crystal  space group  system  functional  photon energy of the ²E_g → ⁴A_2g line of tetravalent manganese [eV]
monoclinic In₂GaAlO₆  Pm  -  a hybrid's calculation of manganese's light (HSE06 ΔSCF on r2SCAN+U's structure, scaled to measurement)  1.97
NaBa3SbO6  R-3c  ion: Mn4+  a hybrid's calculation of manganese's light (HSE06 ΔSCF on r2SCAN+U's structure, scaled to measurement)  1.82
monoclinic Li₃Mg₂TaO₆  C2/m  -  a hybrid's calculation of manganese's light (HSE06 ΔSCF on r2SCAN+U's structure, scaled to measurement)  1.86
monoclinic Li₃TaO₄  P2/c  -  a hybrid's calculation of manganese's light (HSE06 ΔSCF on r2SCAN+U's structure, scaled to measurement)  1.75
monoclinic TiAs₂O₇  C2  -  a hybrid's calculation of manganese's light (HSE06 ΔSCF on r2SCAN+U's structure, scaled to measurement)  1.78
monoclinic LiMg₃NbO₆  C2  ion: Mn4+  a hybrid's calculation of manganese's light (HSE06 ΔSCF on r2SCAN+U's structure, scaled to measurement)  1.86
ilmenite NaNbO₃  -  -  a hybrid's calculation of manganese's light (HSE06 ΔSCF on r2SCAN+U's structure, scaled to measurement)  1.79